{"formula": "ordered Zr0.25Ti0.75N", "sg": "#12", "xc": "PW91", "average DOS within approximately ±0.4 eV of the Fermi level [states/eV per atom]": 0.404}
{"formula": "MoCrAl", "sg": "#107", "case": "(110)-oriented surface, 10.8 Å film", "xc": "DFT-PBEsol", "remark": "doubtful", "nearest-neighbor distance averaged over all atoms [Å]": 2.470, "separation of the film's two opposite outermost atomic planes [Å]": 9.006, "shortest nearest-neighbor distance [Å]": 2.365}
{"formula": "CaAg", "sg": "#63", "xc": "PBE+D3(BJ)", "ΔE_f [eV atom⁻¹]": -0.28, "lab value": "formation enthalpy = -56 kJ/mol (alpha-TlI type, solution calorimetry)"}
{"formula": "ordered In0.5Ga0.5N", "sg": "#156", "case": "(11-20)-oriented surface, 6.6 Å film", "xc": "HSE06@PBE", "calculated electronic band gap [eV]": 1.85, "lab value": "In0.5Ga0.5N (alloy, wurtzite, P63mc): band gap = 1.75 eV (film, 295 K, optical absorption)"}
{"formula": "α-Si3N4", "case": "Bi_Si defect (site 1 of 2), 1 in 12", "xc": "DFT-PBE", "total spin magnetic moment of the cell [Bohr magnetons]": 0.999, "largest local spin magnetic moment μ_spin [Bohr magnetons]": 0.226}
{"formula": "AlGa2B3N6", "sg": "#8", "case": "(010)-oriented surface, 4.3 Å film", "xc": "DFT-PBEsol", "VBM depth below vacuum [eV]": 4.98}
{"formula": "MoSSe", "sg": "#186", "case": "2D sheet, 2 layers", "xc": "PBE+D3(BJ)", "remark": "doubtful", "E_vac − E_CBM [eV]": 4.94}
{"formula": "AlN", "sg": "#216", "case": "(110)-oriented surface, 20.1 Å film", "xc": "HSE06@PBE", "E_vac − E_CBM [eV]": 2.47, "lab value": "AlN (P63mc): electron affinity = 1.9 eV"}
{"formula": "NbMo2", "sg": "#164", "xc": "PET-OMAD-S (machine-learned potential)", "polycrystalline shear modulus in the Voigt-Reuss-Hill approximation [GPa]": 75.15, "VRH Young's modulus [GPa]": 202.8, "C11 [GPa]": 321.1, "C12 [GPa]": 166.0, "C13 [GPa]": 187.7, "C33 [GPa]": 289.2}
{"formula": "Cu3Al", "sg": "#59", "case": "(100)-oriented surface, 6.4 Å film", "xc": "DFT-PBE", "specific surface energy [J/m^2]": 1.30}
{"formula": "EuGaAl2As", "sg": "P3m1", "case": "(11-20) surface, 8.5 Å film", "xc": "MACE-MPA-0 (machine-learned potential)", "specific surface energy [J/m^2]": 0.66}
{"formula": "ordered In0.75Al0.25N", "sg": "#6", "case": "V_N (q = 0) defect (site 3 of 4), 32-atom cell, from the pure elements", "xc": "r2SCAN+rVV10", "remark": "doubtful: it includes the strain energy of another functional's geometry", "formation enthalpy [eV]": 2.71}